{"formula": "Ti-Ni-Cu compound TiNi5Cu2", "sg": "#139", "case": "(001) biaxial strain, ε_∥ = +1.6%, ε_⊥ = 0", "xc": "MACE-MPA-0 (machine-learned potential)", "strain energy E_s [meV per atom]": 6.441, "mean in-plane stress (negative in compression) [GPa]": 5.448}
{"formula": "Fe-Co-Au compound FeCo3Au3", "sg": "#8", "case": "uniaxial [100] strain of +3%", "xc": "DFT (PBEsol)", "maximum distance from Au to its first-shell neighbors [angstrom]": 2.946, "mean strain normal to the load axis [%]": -1.130}
{"formula": "CrGa", "sg": "Pm-3m", "case": "+0.8% uniaxial strain along [111]", "xc": "MS0", "net spin moment [μ_B/atom]": 0.00}
{"formula": "LiNbO3-type TiMnO3", "xc": "optB86b-vdW+U", "maximum site-projected spin moment [μ_B]": 4.606, "experiment": "ordered moment 3.9 μB (for Mn, 2 K, neutron diffraction)"}
{"formula": "Mg3Zn3S5Se", "sg": "#1", "case": "uniaxial [100] strain of -2.4%", "xc": "PET-OMAD-S (machine-learned potential)", "strain energy E_s [meV per atom]": 2.372, "uniaxial normal stress (compression negative) [GPa]": -1.435}
{"formula": "Pt-Al compound Pt7Al", "sg": "#225", "xc": "r2SCAN+SOC", "ΔH_f [eV atom⁻¹]": -0.33}
{"formula": "Hf4MoN4", "sg": "I4/m", "case": "on the lattice of Hf4ZrN4", "xc": "r2SCAN meta-GGA", "density of states within about 0.2 eV of the Fermi energy [states/eV per atom]": 0.260, "G_H [GPa]": 126.4, "Hill Young's modulus E_H [GPa]": 312.9, "single-crystal elastic constant C11 [GPa]": 323.6, "single-crystal elastic constant C12 [GPa]": 132.0, "single-crystal elastic constant C13 [GPa]": 95.51}
{"formula": "PbGe2SSe2", "sg": "#44", "case": "P = 2 GPa", "xc": "LAK", "volume per atom [Å3/atom]": 26.0}